DFT results

When Cu5Ir3 [Cmm2] is calculated with PW91, the DOS within ~0.2 eV of EF is 0.694 states/eV per atom.
We ran DFT-PBE on stannite-type copper manganese tin sulfide (under uniaxial strain of -1.5% in the [100] direction) and found that its DOS within ~0.2 eV of EF is 0.120 states/eV per atom, its spin polarization near EF is 18.57 %, its largest local magnetic moment (spin contribution) is 3.947 μ_B and its strain energy is 0.507 meV per atom. When unstrained Cu2MnSnS4 (I-42m) is measured, the ordered moment is 4.28 μB (single crystal, for Mn, 2 K, single-crystal neutron diffraction).
When cubic strontium molybdate(IV) [Pm-3m] is calculated with DFT-PBE, the DOS within ~0.2 eV of EF is 0.379 states/eV per atom.
We ran DFT-PBE on ZrTaNb2N4 [Pmm2] (+2.4% biaxial strain in the (001) plane, other dimensions held) and found that its DOS within ~0.2 eV of EF is 0.373 states/eV per atom.
We ran DFT-PBE on Ga3YN4 [Pmmm] (remark: doubtful) and found that its DOS within ~0.2 eV of EF is 0.059 states/eV per atom.
We ran WC on Al4Rh [I4/m] and found that its DOS within ~0.2 eV of EF is 0.355 states/eV per atom.
When SnSi2 [P6/mmm] is calculated with DFT-PBE, the DOS within ~0.2 eV of EF is 0.549 states/eV per atom and the ⟨vF⟩ is 9.640 10⁵ m/s.
We ran DFT-PBEsol on Ga2CO [P3m1] (pressurized to 10 GPa) and found that its DOS within ~0.2 eV of EF is 0.122 states/eV per atom.
When Si2CGe [Pmn2_1] (+1.5% biaxial strain parallel to (001)) is calculated with DFT-PBE, the DOS within ~0.2 eV of EF is 0.114 states/eV per atom.
When Ni2CoSi6 [Immm] is calculated with DFT-PBEsol, the DOS within ~0.2 eV of EF is 0.147 states/eV per atom.
We ran DFT-PBEsol on vanadium nitride (VN) [P6_3/mmc] (with the lattice vectors of MoN) and found that its DOS within ~0.2 eV of EF is 0.426 states/eV per atom.
When FePdSi4 [R-3m] is calculated with r2SCAN+rVV10, the DOS within ~0.2 eV of EF is 0.300 states/eV per atom.
We ran DFT-PBEsol on Ni2PdIrSi2Ge2 [Pm] and found that its DOS within ~0.2 eV of EF is 0.301 states/eV per atom.
When HgTi2C2 [P4mm] (under uniaxial strain of -0.75% in the [110] direction) is calculated with DFT-PBE, the DOS within ~0.2 eV of EF is 0.281 states/eV per atom, the strain energy is 0.662 meV per atom and the uniaxial normal stress (compression negative) is -1.675 GPa.
We ran DFT-PBE on CoIr2NiSi4 [Pm] (at 12 GPa) and found that its DOS within ~0.2 eV of EF is 0.398 states/eV per atom.
We ran DFT-PBE on Mn2ReCSn [P4/mmm] (+1% biaxial strain parallel to (001)) and found that its DOS within ~0.2 eV of EF is 0.615 states/eV per atom, its spin polarization near EF is -20.91 % and its largest local magnetic moment (spin contribution) is 1.396 μ_B.
When Ac [Fm-3m] is calculated with optB86b-vdW, the DOS within ~0.2 eV of EF is 1.944 states/eV per atom, the Voigt–Reuss–Hill shear modulus is 14.88 GPa, the VRH-averaged elastic modulus E is 37.44 GPa, the elastic constant C11 is 38.54 GPa, the elastic constant C12 is 19.48 GPa and the elastic constant C44 is 20.06 GPa.
When Mo3TaN4 [P2/m] is calculated with DFT (LDA), the DOS within ~0.2 eV of EF is 0.481 states/eV per atom.
When TaCuCo2 [P4/mmm] is calculated with DFT-PBEsol, the DOS within ~0.2 eV of EF is 0.168 states/eV per atom and the ⟨vF⟩ is 4.199 10⁵ m/s.
When an atomically thin sheet of TiHfSe2Te2 is calculated with r2SCAN+rVV10, the DOS within ~0.2 eV of EF is 0.332 states/eV per atom.
We ran DFT (LDA) on Ti2WAl5 [Pmm2] and found that its DOS within ~0.2 eV of EF is 0.583 states/eV per atom.
When HgNSe3 [C2/m] is calculated with PBE+D3(BJ), the DOS within ~0.2 eV of EF is 0.384 states/eV per atom.
When chromium diselenide (CrSe2) [P-3m1] is calculated with r2SCAN+rVV10, the DOS within ~0.2 eV of EF is 0.501 states/eV per atom, the ⟨vF⟩ is 4.646 10⁵ m/s, the spin polarization near EF is 50.00 % and the largest local magnetic moment (spin contribution) is 2.913 μ_B.
We ran DFT-PBE on an atomically thin sheet of PtTaS3Se (in-plane strain: +2%, biaxial) and found that its DOS within ~0.2 eV of EF is 0.639 states/eV per atom.